{"formula": "PtNi3Ge2Si2", "sg": "Pm, no. 6", "case": "-1% uniaxial strain along [010]", "xc": "PBE", "calculated band gap [eV]": 0.00}
{"formula": "Na4TiP2O9", "sg": "Cmme", "case": "+4.5% shear strain between [010] and [100]", "xc": "PBEsol", "calculated band gap [eV]": 2.93}
{"formula": "Mn5S4Se", "sg": "R3m, no. 160", "case": "on the lattice of Cd5S4Se", "xc": "PBEsol", "calculated band gap [eV]": 0.23}
{"formula": "In2Ga3As5", "sg": "Imm2", "case": "-2.4% biaxial strain in the (001) plane", "xc": "HSE06+D3(BJ)", "calculated band gap [eV]": 0.93, "expt.": "Ga0.6In0.4As (alloy, F-43m): band gap = 0.9 eV (polycrystal, direct, n-type, extrapolated to 0 K, optical absorption)"}
{"formula": "Ge4S2SeTe", "sg": "Pm", "case": "+2% uniaxial strain along [100], other dimensions held", "xc": "HSE06@PBE", "calculated band gap [eV]": 1.17}
{"formula": "CdZnSe2", "sg": "P3m1, no. 156", "case": "+1% biaxial strain in the (0001) plane", "xc": "B3PW91", "calculated band gap [eV]": 1.92, "expt.": "unstrained CdZnSe2 (alloy, F-43m): band gap = 2.1 eV (experimental value quoted from Adachi's 2009 compilation)"}
{"formula": "RhPtCuAl", "sg": "F-43m, no. 216", "case": "at 6 GPa", "xc": "LDA (VWN)+SOC", "calculated band gap [eV]": 0.00}
{"formula": "RuNiAl2", "sg": "P4/mmm", "case": "+3% biaxial strain in the (001) plane", "xc": "PBEsol", "calculated band gap [eV]": 0.00}
{"formula": "Zr3Pt", "sg": "P6_3/mmc, no. 194", "xc": "PBEsol", "calculated band gap [eV]": 0.00}
{"formula": "Cs2PbSnI6", "sg": "P4/mmm, no. 123", "xc": "HSE06@PBE", "calculated band gap [eV]": 1.33, "expt.": "Cs2PbSnI6 (alloy, Pnma): band gap = 1.35 eV (film, optical absorption onset)"}
{"formula": "Ga2Al2As3Bi", "sg": "Pm, no. 6", "case": "+1.5% biaxial strain in the (001) plane", "xc": "vdW-DF2", "calculated band gap [eV]": 0.00}
{"formula": "Ta4CN3", "sg": "R-3m, no. 166", "case": "at 2.5 GPa", "xc": "PBEsol", "calculated band gap [eV]": 0.00}